{"formula": "NaLaRu2O6", "sg": "Amm2", "case": "+3% biaxial strain in the (001) plane", "xc": "r2SCAN", "density of states within about 0.2 eV of the Fermi level [states/eV per atom]": 0.354, "spin polarisation near the Fermi level [%]": 5.75, "largest spin moment on one atom [μB]": 0.939}
{"formula": "ordered Mo₀.₇₅W₀.₂₅Se₂", "sg": "Pmm2, orthorhombic", "case": "+1.5% equibiaxial strain in (010), other strain components zero", "xc": "CHGNet 0.3.0+D3(BJ) (machine-learned potential)", "energy relative to the unstrained cell [meV/atom]": 5.486, "mean in-plane stress, positive in tension [GPa]": 2.875}
{"formula": "C₂HfW", "sg": "Pmm2, orthorhombic", "xc": "r2SCAN", "volume [Å³ per atom]": 11.6}
{"formula": "Sn2PtS5Se", "sg": "P3m1", "case": "-1% uniaxial strain along [0001]", "xc": "PBE+D3(BJ)", "mean transverse strain [%]": 0.118}
{"formula": "GaAlSe3", "sg": "R-3", "xc": "r2SCAN", "volume [Å³ per atom]": 21.1}
{"formula": "Bi₂MnSe₄", "sg": "C2/m, monoclinic", "xc": "r2SCAN", "magnetic moment [μB per atom]": 0.71}
{"formula": "Al₂LaLuO₆", "sg": "P-3m1, trigonal", "xc": "LDA", "electron effective mass [electron masses]": 0.40}
{"formula": "Pd5InAs", "sg": "P4/mmm", "case": "-1.5% biaxial strain in the (001) plane", "xc": "PBEsol", "density of states within about 0.2 eV of the Fermi level [states/eV per atom]": 0.146, "energy relative to the unstrained cell [meV/atom]": 6.243, "mean in-plane stress, positive in tension [GPa]": -4.058}
{"formula": "Al₃In₂N₈Sc₃", "sg": "Cm, monoclinic", "case": "biaxially strained by +1.5% in the (010) plane", "xc": "PET-OMat-S (machine-learned potential)", "volume [Å³ per atom]": 11.0}
{"formula": "HfTi3O8", "sg": "C222", "case": "+1.5% biaxial strain in the (100) plane", "xc": "CHGNet 0.3.0 (machine-learned potential)", "energy relative to the unstrained cell [meV/atom]": 2.733, "mean in-plane stress, positive in tension [GPa]": 2.420}
{"formula": "ordered GaP₀.₅Sb₀.₅", "sg": "R3m, rhombohedral", "xc": "MACE-MPA-0 (machine-learned potential)", "remark": "without LO-TO splitting", "highest zone-center phonon [cm⁻¹]": 333}
{"formula": "SSeW", "case": "nanosheet, -1% equibiaxial in-plane strain", "xc": "PBE", "energy relative to the unstrained cell [meV/atom]": 3.212, "mean in-plane stress, positive in tension [N/m]": -1.637}
{"formula": "FeNbSe₄", "sg": "P-6m2, hexagonal", "xc": "rev-vdW-DF2", "volume [Å³ per atom]": 20.3}
{"formula": "Pd₃Rb₂S₄", "sg": "Fddd, orthorhombic", "xc": "PBE", "formation energy [eV per atom]": -0.74}
{"formula": "vanadium(IV) selenide (VSe₂)", "case": "nanosheet, ε = +1% along the shortest lattice translation, zero transverse strain", "xc": "PBE", "remark": "not the ground state; doubtful", "magnetic moment [μB per atom]": 0.21}
{"formula": "silicon dioxide (SiO₂)", "sg": "Ima2, orthorhombic", "case": "biaxially strained by +1% in the (001) plane", "measured": "unstrained SiO2 (P42/mnm): optical gap 8.75 eV (single crystal, 290 K, optical absorption threshold)", "xc": "HSEsol", "computed smallest direct gap [eV]": 7.577}